Simulation summary

Formula	Symmetry	experimental value	Theory	Result
γ-lead(II) orthovanadate	-	-	r2SCAN	electron DOS effective mass 12 mₑ; 300 K effective density of conduction-band states N_C 1e+21 cm^-3; E_CB2 − E_CB1 0.00 eV; hole mass 2.0 mₑ; m_dh* 7.3 mₑ; valence-band effective DOS at 300 K 5e+20 cm^-3
AlGaBaSe4	P4/nbm	-	r²SCAN+rVV10	bandgap pressure coefficient α_P -0.3 meV/GPa; calculated dE_g/d ln V 0.01 eV; calculated dE_g^dir/d ln V -0.65 eV; bulk modulus B 31.9 GPa
Rb2PbO3	Cmc21	volume 20.34 Å³/atom (diffraction)	r2SCAN	cell volume per atom 20.4 Å³ per atom
inverse perovskite potassium auride oxide	-	-	r²SCAN + SOC	depth of the split-off band below the valence-band maximum 0.025 eV; energy separation of the spin-split valence bands 0.00 meV; k-linear spin-splitting coefficient of the valence band 0.00 eV Å; spin-splitting energy ΔE (CB) 0.00 meV; spin-splitting parameter α of the conduction band 0.00 eV Å
CaLi4P2	R-3m	-	r2SCAN	number of electrons in occupied 3p states per P atom 5.0; occupied P 3p band centre relative to the VBM -1.61 eV
IrRhLaP2	P4/nmm	-	r2SCAN	average interband ε₂ between 800 and 2500 nm 26
GaMg2AgTe4	I-42m	-	GW (G₀W₀@r²SCAN)	calculated minimum direct band gap 2.57 eV; Z_VBM 0.77; CBM quasiparticle weight Z 0.79; calculated band gap including spin-orbit coupling 2.37 eV; calculated min. direct gap (incl. SOC) 2.37 eV
Y4GeSb2Te	P2/m	-	r²SCAN+rVV10	wavelength of the dip in reflectivity 430 nm; reflectivity at the dip 34 %
MnTiB	P-62m	-	r2SCAN	elastic shear modulus 161 GPa; elastic modulus (E) 378 GPa; Poisson ratio (ν) 0.18; density ρ 5.80 g/cm^3; bulk modulus B 193 GPa; universal anisotropy index A^U 0.14
AuLa2	C2/m	-	r2SCAN	L* value 87; a* -2; CIELAB b* 5; metric chroma C*_ab 5
Ca2UH8	Immm	-	r2SCAN	Bader volume averaged over Ca sites 12.6 Å³; Bader volume averaged over U sites 18.4 Å³; Bader volume averaged over H sites 8.3 Å³
Mg3PdCu2	P-3m1	-	r2SCAN	nearest-neighbour Mg–Cu distance 2.70 Å; nearest-neighbour Mg–Pd distance 2.72 Å